DFT results

Within DFT (PBE), ordered AlAs0.25P0.75 (P-43m) is found to have an electron effective mass of 0.31 mₑ.

In experiments on unstrained MnSe (NiAs type, P63/mmc), a = 3.87, c = 6.3 Å (powder, 4.2 K, neutron diffraction). In experiments on unstrained MnSe (cubic, Fm-3m), the density is 5.59 g/cm³ (288 K). NiAs-type MnSe (P6_3/mmc) (+1% uniaxial strain parallel to [1-100]) was studied in DFT (PBE), where its lattice parameter a equals 3.814 Å, its cell parameter along the c axis equals 6.159 Å, its theoretical density equals 5.770 g/cm^3, its nearest-neighbor distance averaged over all atoms equals 2.676 Å, its shortest Se–neighbor distance in the first coordination shell equals 2.676 Å and its maximum first-shell Se–neighbour separation r_max equals 2.691 Å.

PdNiSi2 (Pmc2_1) (+2% uniaxial strain parallel to [001]) was studied in DFT (PBEsol), where its density of states N(E) averaged over approximately E_F ± 0.2 eV equals 0.290 states/eV per atom and its uniaxial stress (tension positive) equals 2.978 GPa.

ordered Si0.375Ge0.625 (Pm) was studied in rev-vdW-DF2 (remark: doubtful: it includes the strain energy of another functional's geometry), where its ΔE_f equals 0.04 eV atom⁻¹.

Within DFT (PBE), Fe5NiO8 (R-3m) (+1.5% biaxial strain in (10-10), no Poisson relaxation) (remark: not the ground state; doubtful) is found to have a density of states N(E) averaged over approximately E_F ± 0.4 eV of 0.721 states/eV per atom, a spin polarization near the Fermi level of -93.14 %, a largest local spin magnetic moment μ_spin of 3.510 μB, an E_strain of 5.432 meV/atom and a mean in-plane stress (negative in compression) of 6.043 GPa.

HfSnO4 (R-3m) (at a pressure of 10 GPa) was studied in GLLB-SC, where its calculated E_g (direct) equals 5.478 eV.

Within DFT (r2SCAN), W2Co2CS (Pmn2_1) is found to have a density of states N(E) averaged over approximately E_F ± 0.4 eV of 0.598 states/eV per atom.

Within RPBE, Pb2HfTiO6 (Pmm2) (remark: doubtful: it includes the strain energy of another functional's geometry) is found to have a ΔE_f of -2.22 eV atom⁻¹.

Within DFT (PBEsol), ordered Sn0.1Si0.4Ge0.5 (I-4m2) (remark: doubtful: the gap is so narrow that the bands may be crossed or inverted) is found to have a calculated E_g (direct) of 0.143 eV.

When MgSiO3 (enstatite, Pbca) is measured, the band gap is 8.8 eV (300 K, normal-incidence specular reflectance). protoenstatite (MgSiO3) was studied in HSE06@PBE, where its calculated bandgap energy equals 6.77 eV.

In the lab, unstrained Be4TeO7 (F-43m) shows a volume of 9.06 Å³/atom (diffraction). Within PET-OMAD-S (machine-learned potential), Be4TeO7 (F-43m) (-1.5% (111) biaxial strain) is found to have a mean atomic volume of 9.2 Å³/atom.

Within PBE+D3(BJ), BiSbTe3 (R3m) (-4.5% uniaxial strain parallel to [11-20]) is found to have a mean atomic volume of 31.9 Å³/atom.

InBN2 (P3m1) was studied in r2SCANh, where its calculated E_g (direct) equals 1.859 eV.

InGaSeTe (R3m) was studied in PBE+D3(BJ), where its B_0 equals 27 GPa.

As measured, Ba3Al2Si2 (Immm) has a volume of 29.86 Å³/atom (diffraction). Ba3Al2Si2 (Immm) was studied in PET-OMAD-S (machine-learned potential), where its mean atomic volume equals 30.2 Å³/atom.

Measurements on ZrO2 (baddeleyite, P21/c) find a density of 5.69 g/cm³ (pigment, specific gravity). anatase-type ZrO2 (I41/amd) was studied in DFT (PBE), where its theoretical density equals 4.662 g/cm^3, its nearest-neighbor distance averaged over all atoms equals 2.085 Å, its lattice parameter a equals 4.034 Å, its cell parameter along the c axis equals 10.79 Å and its shortest interatomic distance involving Zr equals 2.085 Å.

Within DFT (PBEsol), Ga2AlN3 (P3m1) is found to have a lattice parameter a of 3.158 Å, a cell parameter along the c axis of 15.37 Å, a theoretical density of 5.215 g/cm^3, a nearest-neighbor distance averaged over all atoms of 1.920 Å, a shortest N–neighbor distance in the first coordination shell of 1.896 Å and a maximum first-shell N–neighbour separation r_max of 1.961 Å.

Within DFT (r2SCAN), Sc3YAl2N6 (Cm) is found to have an average of the 4 shortest interatomic distances from the Y site of 2.270 Å.

NaAgTe (P4/nmm) was studied in DFT (r2SCAN), where its B_0 equals 32 GPa.

In the lab, unstrained CdS (F-43m) shows a volume of 24.81 Å³/atom (diffraction). zinc-blende CdS (F-43m) (-1.5% biaxial strain in the (110) plane) was studied in DFT (PBEsol), where its mean atomic volume equals 24.4 Å³/atom.

Ru2Cu3Al3 (P-6m2) was studied in DFT (LDA), where its ΔE_f equals -0.11 eV atom⁻¹.

Experiment gives unstrained Cs2PtI6 (Fm-3m) a band gap of 1.3 eV (powder, experimental gap). vacancy-ordered double perovskite Cs2PtI6 (+0.8% (111) biaxial strain) was studied in r2SCAN+rVV10, where its calculated bandgap energy equals 0.59 eV.

Zn3As2S2Cl8 (C2/m) was studied in DFT (PBE), where its calculated E_g (direct) equals 2.421 eV.

LiFeO2 (Fd-3m) was studied in PBE+U, where its lattice parameter a equals 8.435 Å.

InAlO3 (R3c) (+4.5% biaxial strain in (11-20), no Poisson relaxation) was studied in PBE+D3, where its calculated bandgap energy equals 1.91 eV.

Within DFT (r2SCAN), Ta2NbC3 (P-6) is found to have a density of states N(E) averaged over approximately E_F ± 0.2 eV of 0.565 states/eV per atom.

Within vdW-DF-cx, Ni3Ag3Sn2 (P4mm) is found to have a mean atomic volume of 15.7 Å³/atom.

L12 Pt3Mn (Pm-3m) (in the unit cell of Pt3Zn) was studied in DFT (LDA) (remark: doubtful), where its mean Fermi velocity ⟨v_F⟩ equals 3.701 10⁵ m/s.

Experiment gives Pt2Al3 (P-3m1) a = 4.207, c = 5.173 Å (Ni2Al3 type, powder XRD with LaB6 standard). Experiment gives Pt2Al3 (phase not stated) a density of 9.862 g/cm³ (phase stable below 1794 K, X-ray). Within DFT (PBEsol), Pt2Al3 (P-3m1) is found to have a lattice parameter a of 4.203 Å, a cell parameter along the c axis of 5.187 Å, a theoretical density of 9.860 g/cm^3 and a nearest-neighbor distance averaged over all atoms of 2.514 Å.

Experimentally, NbAu2 (P6/mmm) at ambient pressure has a = 4.61, c = 2.72 Å (diffraction). NbAu2 (P6/mmm) (at a pressure of 3 GPa) was studied in DFT (PBEsol), where its lattice parameter a equals 4.602 Å, its cell parameter along the c axis equals 2.712 Å, its theoretical density equals 16.25 g/cm^3, its nearest-neighbor distance averaged over all atoms equals 2.675 Å and its average of the 14 shortest interatomic distances from the Nb site equals 2.944 Å.

Within LDA (VWN), ordered Sn0.75Si0.25O2 (C2/m) is found to have an electron effective mass of 0.23 mₑ.

As measured, LaNbO4 (C2/c) has an optical gap of 4.35 eV (from a fit that allows for excitons, at an unstated temperature, by diffuse reflectance, on a powder). Within rev-vdW-DF2, LaNbO4 (I41/a) (+3% biaxial strain in the (001) plane) is found to have a calculated E_g (direct) of 4.073 eV.